First-principles data

Within CHGNet 0.3.0 (machine-learned potential), Np (P4/nmm) is found to have a compression modulus of 250 GPa. Experiment gives Np (Pnma) a bulk modulus of 117 GPa (polycrystal, 298 K, ultrasonic pulse overlap).